{"compound": "nickel aluminum carbide (Ni9Al3C)", "space_group": "P4/mmm", "system": "(001)-plane biaxial strain: +1.2%", "method": "PET-OMat-S (machine-learned potential)", "energy difference ΔE with respect to the unstrained lattice [meV/atom]": 2.218, "mean in-plane stress (negative in compression) [GPa]": 2.650}
{"compound": "magnesium zinc oxide (MgZn3O4)", "space_group": "P3m1", "system": "(0001) in-plane biaxial strain of +1%, no out-of-plane cell relaxation", "method": "HSE06@PBE", "theoretical direct band gap [eV]": 2.948, "observed": "MgZn3O4 (alloy, P63mc): band gap 3.83 eV (film, optical absorption)"}